Calculations on MgGa2SiN4 (space group Pmn21) with DFT-r2SCAN yield an atomic volume of 11.0 Å³ per atom.
With DFT-r2SCAN, we obtain for cubic Al2NiLi (space group Fm-3m, no. 225) a ΔH_f of -0.48 eV atom⁻¹.
Calculations on orthorhombic MgN6 (space group Pnnm, no. 58) with DFT-r2SCAN yield a mass density of 1.87 g cm⁻³, a formation energy ΔE_cp relative to the most competing phases of 249 meV per atom and an atomization energy per atom of 4.33 eV atom⁻¹.
With DFT-r2SCAN, we obtain for tetragonal BiPO4 (space group I-42m, no. 121) an atomic volume of 12.8 Å³ per atom. Measurements on BiPO4 (P21/m) find a volume of 13.44 Å³/atom (diffraction).
Calculations on RbLa2SbO2 (space group P-3m1) with DFT-HSE06 yield a calculated minimum vertical gap between the valence and conduction bands of 0.37 eV, a mass density of 5.86 g cm⁻³ and a formation energy ΔE_cp relative to the most competing phases of 355 meV per atom.
Calculations on orthorhombic ordered Sr0.5Ca0.5ZrO3 (space group Pmc21, no. 26) with DFT-r2SCAN yield a ΔH_f of -3.58 eV atom⁻¹.
Calculations on barium monoferrite (BaFe2S4) (space group I4/m) with DFT-HSE06 yield a calculated band gap E_g of 2.36 eV.
Calculations on La2H5 (space group R-3m) (wavelength: 633, thickness: 10) with r²SCAN+rVV10 yield a metric chroma (C*) of 4, a total solar absorptance of a smooth, flat surface of 71 %, a T_vis (daylight, 10 nm thick film) of 61 %, a spectral width of the hyperbolic region of 0.17 eV and a 633 nm reflectivity contrast between light polarizations of 0 points.
With DFT-r2SCAN, we obtain for sulvanite-type VCu3Te4 (space group P-43m, no. 215) an ε_∞ of 10.11, a frequency of the lowest Γ-point optical mode of 64 cm⁻¹, a highest zone-centre phonon wavenumber with the longitudinal-optical (LO) correction of 294 cm⁻¹ and a reciprocal effective permittivity for polarons (1/ε∞ − 1/ε0) of 0.0068.
Calculations on tetragonal CuZr2 (space group I4/mcm, no. 140) with r²SCAN with the coupling to phonons yield an electronic specific heat coefficient γ calculated with r2SCAN of 25.59 mJ/(mol K²).
With DFT-r2SCAN, we obtain for monoclinic PtPd2HgS4 (space group P21/c, no. 14) a mass density of 7.69 g cm⁻³, a formation energy ΔE_cp relative to the most competing phases of 11 meV per atom and an atomization energy per atom of 3.69 eV atom⁻¹.
Calculations on orthorhombic SrO2H2 (space group Pnma, no. 62) with optB86b-vdW yield an atomic volume of 11.6 Å³ per atom.
Calculations on LiLa2N6 (space group C2/m) with DFT-r2SCAN yield a lowest optic-mode frequency ω_opt,min of 93 cm⁻¹, a frequency of the highest optical mode at q = 0 neglecting LO–TO splitting of 1594 cm⁻¹ and an RMS phonon frequency of 548 cm⁻¹.
Calculations on orthorhombic TaTiNdO6 (space group Pmc21, no. 26) with DFT-r2SCAN (remark: without LO-TO splitting) yield an ω_max(Γ) of 885 cm⁻¹.
Calculations on rhombohedral SnMn3Te4 (space group R-3m, no. 166) with DFT-HSE06 yield a calculated band gap E_g of 0.53 eV.
With DFT-PBEsol, we obtain for orthorhombic Au2PdO4 (space group Cmmm, no. 65) (temperature: 300) a 4ph share of the total scattering rate of heat-carrying phonons in a PBEsol phonon BTE calculation at 300 K of 8 % and a phonon mean free path at 50% cumulative lattice thermal conductivity at 300 K (BTE, PBEsol) of 94.6 nm.
With r²SCAN+rVV10, we obtain for Cs4TeS5 (space group Cm) a magnetization M of 0.00 μ_B/atom.
With r²SCAN+rVV10, from the optical spectrum, we obtain for KPt2Al2 (space group I4/mmm) a ħω_p (Drude) of 5.56 eV.
With r²SCAN+rVV10, we obtain for orthorhombic AuAgTe (space group C222, no. 21) a mass density of 9.45 g cm⁻³, a formation energy ΔE_cp relative to the most competing phases of 35 meV per atom, an atomization energy per atom of 3.21 eV atom⁻¹ and a total density of states (TDOS) at E_F of 0.02 per eV per atom.
With optB86b-vdW, we obtain for monoclinic InBi2S4Cl (space group C2/m, no. 12) an atomic volume of 23.3 Å³ per atom.
Calculations on CaNb2O4 (space group Pbcm) with r²SCAN, from the elastic constants yield a polycrystalline longitudinal sound velocity of 7.20 km s⁻¹, a v_t (polycrystal) of 4.01 km s⁻¹ and an elastic Debye temperature of 556 K.
With DFT-PBEsol, we obtain for hexagonal AlTi3B4 (space group P-6m2, no. 187) a lowest principal resistivity ρ_min at 300 K (phonon scattering only) of 12.03 uOhm cm, a resistivity anisotropy ρ_max/ρ_min of 2.77 and a 300 K nanowire resistivity for a square cross section 8 nm on a side of 24.1 uOhm cm.
With DFT-r2SCAN, we obtain for tetragonal Pd2La2O5 (space group P42/m, no. 84) a lattice thermal conductivity along the most conductive direction at 300 K (BTE, r2SCAN) of 10.40 W/(m·K), a cutoff MFP giving half of the total lattice thermal conductivity at 300 K by the BTE with the r2SCAN meta-GGA of 78.3 nm, a direction-averaged phonon thermal conductivity of the isotopically pure crystal at 300 K from the Boltzmann transport equation with r2SCAN of 8.55 W/(m·K) and a four-phonon scattering rate of heat-carrying phonons normalized to their total rate at 300 K (Boltzmann equation, r2SCAN functional) of 4 %.
With DFT-HSE06, we obtain for tetragonal TlF (space group P4/nmm, no. 129) a calculated band gap E_g of 3.70 eV.